Computed values

According to SevenNet-0 (machine-learned potential), Li2TaNbO6 (Amm2) has a cell volume per atom of 14.7 Å3/atom.
Experimentally, LaSn3 (Pm-3m) has a volume of 27.17 Å³/atom (diffraction). At the PBEsol level, AuCu3-type LaSn3 shows a cell volume per atom of 26.5 Å3/atom.
At the PBEsol level, ordered ZnSe0.5S0.5 (P-4m2) ((001)-plane biaxial strain: +1%) shows a cell volume per atom of 20.9 Å3/atom.
At the PBE level, Mn5GeSi2 (Amm2) shows a cell volume per atom of 12.8 Å3/atom.